DFT results

AlSb (F-43m) was studied in PET-OMat-S (machine-learned potential), where its K0 equals 49 GPa. In the lab, it shows a bulk modulus of 58.2 GPa. Within DFT (LDA), C (R-3m) (-0.5% uniaxial strain along [11-20]) is found to have a V/N of 8.6 Å³ per atom. In the lab, unstrained C (Fd-3m) shows a volume of 5.67 Å³/atom (313 K, diffraction).